Q: What does MS2 give for galena (lead sulphide) [Fm3̄m] (+2.25% isotropic strain within the (001) plane)?
A: The lowest zone-centre optic mode frequency (negative when imaginary) is -42.78 cm-1.

Q: What does PBE+D3(BJ) give for 3R-MoS2 [R3m] (-1% biaxial strain in the (0001) plane)?
A: The lowest zone-centre optic mode frequency (negative when imaginary) is 288.6 cm-1, the average high-frequency dielectric constant is 12.89 and the orientationally averaged refractive index in the long-wavelength limit is 3.590.
In the lab, unstrained MoS2 (2H, P63/mmc) shows an electronic permittivity of 6.25 (single crystal, along c, 298 K, infrared reflectance). In the lab, unstrained MoS2 (3-layer polytype, R3m) shows a refractive index of 4.12 (at 1520 nm, in the basal plane, s-SNOM imaging of waveguide modes).

Q: What does PBE give for CeCu₂Ge₂ [I4/mmm] (+0.75% isotropic strain within the (001) plane)?
A: The a-axis length is 4.196 angstrom, the length of lattice vector c is 10.14 angstrom, the theoretical density is 7.677 g/cc, the mean nearest-neighbor separation is 2.611 angstrom, the shortest Ce–neighbor distance in the first coordination shell is 3.220 angstrom and the first-shell Ce bond distance (max.) is 3.290 angstrom.
Measurements on unstrained CeCu2Ge2 (I4/mmm) find a = 4.17, c = 10.2 Å (X-ray powder diffraction).

Q: What does PBEsol give for MnP-type platinum monogermanide (-3.6% isotropic strain within the (001) plane)?
A: The volume per atom is 15.7 Å³/atom.
In the lab, unstrained PtGe (Pnma) shows a volume of 16.08 Å³/atom (diffraction).

Task: estimate the MACE-MPA-0 (machine-learned potential) result for MgZnSi2Sb4 [I-4].
Answer: volume per atom 29.7 Å³/atom

Task: estimate the MACE-MPA-0 (machine-learned potential) result for LuNbC₂ [R3̄m].
Answer: Voigt–Reuss–Hill shear modulus 136.7 GPa, Hill Young's modulus E_H 339.6 GPa, elastic stiffness coefficient c11 412.0 GPa, elastic stiffness coefficient c12 121.0 GPa, elastic stiffness coefficient c13 146.1 GPa and elastic stiffness coefficient c33 334.6 GPa

Task: estimate the GFN1-xTB (tight binding) result for GeSi₇ [Amm2] (-0.5% isotropic strain within the (100) plane).
Answer: ΔE vs. the undeformed cell 0.586 meV per atom and average in-plane stress (σ_xx + σ_yy)/2 (tensile > 0) -0.845 GPa

Task: estimate the PBE result for Ga₃AlP₂As₂ [Amm2] (+1.2% strain applied along the [010] axis).
Answer: first-shell Al bond distance (max.) 2.469 angstrom and mean transverse normal strain -0.268 %

Task: estimate the HSE06 result for cadmium telluride (-1.6% strain applied along the [001] axis).
Answer: calculated lowest direct bandgap 1.424 eV
As measured, unstrained CdTe (F-43m) has a band gap of 1.44 eV (298 K).

Task: estimate the PET-OMAD-S (machine-learned potential) result for HfMo₅N₆ [C2/m].
Answer: lowest zone-centre optic mode frequency (negative when imaginary) 119.1 cm-1

Q: What does PBE give for Cs₂YAgF₆ [Fm3̄m] (+3% isotropic strain within the (110) plane)?
A: The ΔE vs. the undeformed cell is 4.786 meV per atom and the average in-plane stress (σ_xx + σ_yy)/2 (tensile > 0) is 1.209 GPa.

Task: estimate the GLLB-SC result for vacancy-ordered double perovskite rubidium hexabromostannate (-2.25% isotropic strain within the (001) plane) (remark: doubtful).
Answer: orientationally averaged effective hole mass (harmonic average) 1.173 m₀

Task: estimate the PBE result for KLaHf2O6 [Amm2].
Answer: calculated band-gap energy 3.54 eV

Task: estimate the PET-OMAD-S (machine-learned potential) result for a 2D sheet of PdPtAsI (isotropic in-plane strain of +2%).
Answer: ΔE vs. the undeformed cell 9.104 meV per atom and mean in-plane 2D stress (positive = tensile) 2.050 N/m

Task: estimate the optB88-vdW result for PtSTe [P6̄m2].
Answer: E_form -0.01 eV atom⁻¹

Q: What does HSE06@PBE give for carbon dioxide [P6₂22]?
A: The calculated lowest direct bandgap is 8.868 eV.

Q: What does PBEsol give for NiTi₂S₂Se₂ [Cm] (-1% strain applied along the [100] axis)?
A: The DOS within ~0.2 eV of E_F is 0.380 states/eV per atom, the ΔE vs. the undeformed cell is 0.757 meV per atom and the uniaxial stress (tension positive) is -1.357 GPa.

Q: What does PBE give for TaNbP₂O₁₀ [Pm]?
A: The volume per atom is 13.6 Å³/atom.

Q: What does SevenNet-0 (machine-learned potential) give for a 2D sheet of cadmium(II) chloride?
A: The lowest zone-centre optic mode frequency (negative when imaginary) is 107.9 cm-1.

Task: estimate the PBE+U result for Co2NiAs2O8 [P21/c].
Answer: a-axis length 6.054 angstrom, lattice parameter b 4.961 angstrom, length of lattice vector c 10.59 angstrom and conventional-cell β 91.60 deg

Q: What does PBEsol give for rock-salt GaP [Fm-3m]?
A: The DOS within ~0.2 eV of E_F is 0.548 states/eV per atom and the average band velocity magnitude at E_F is 8.137 10⁵ m/s.

Task: estimate the WC result for MgCd₂ZnSe₄ [I4̄] (-1.2% isotropic strain within the (001) plane).
Answer: orientationally averaged effective hole mass (harmonic average) 0.260 m₀

Task: estimate the PBEsol result for a 2D sheet of ZrHfS₂Se₂ (lattice parameters set to ZrPtS₂Se₂ values).
Answer: calculated lowest direct bandgap 0.521 eV

Task: estimate the PBE result for VPtNi [C2/c] (+2.4% isotropic strain within the (001) plane).
Answer: DOS within ~0.2 eV of E_F 0.781 states/eV per atom

Task: estimate the PBE result for Li₂Pt₇Pd₇ [Cm] ((010) in-plane biaxial strain of +1.6%, no out-of-plane cell relaxation).
Answer: DOS within ~0.4 eV of E_F 1.124 states/eV per atom, ΔE vs. the undeformed cell 8.488 meV per atom and average in-plane stress (σ_xx + σ_yy)/2 (tensile > 0) 6.067 GPa

Task: estimate the LAK result for InGaPSb [Pm] (+1.5% isotropic strain within the (001) plane).
Answer: DOS within ~0.2 eV of E_F 0.034 states/eV per atom

Q: What does PET-OMAD-S (machine-learned potential) give for W₄Nb [R3̄m]?
A: The elastic stiffness coefficient c44 is 103.8 GPa, the Poisson's ratio (Voigt–Reuss–Hill average) is 0.328, the longitudinal sound speed in the polycrystalline material is 4.844 km/s, the polycrystalline transverse sound velocity is 2.453 km/s and the Debye temperature (elastic) is 324.7 K.

Q: What does PBEsol give for C15 ZrZn2 [Fd-3m]?
A: The volume per atom is 16.1 Å³/atom.
In experiments on it, the volume is 16.86 Å³/atom (diffraction).

Task: estimate the PBEsol result for Sc₄AlInN₆ [Pm].
Answer: E_form -1.49 eV atom⁻¹

Q: What does PBE give for Mn₆AlGaC₂ [P4/mmm] (lattice parameters set to Mn₆InGaC₂ values)?
A: The calculated band-gap energy is 0.00 eV.

Q: What does AM05 give for L12 FePt3 [Pm-3m] (on the lattice of VPt3)?
A: The calculated band-gap energy is 0.00 eV.

Q: What does TPSS give for a 2D sheet of MgCaCl₄?
A: The ionization potential is 8.30 eV.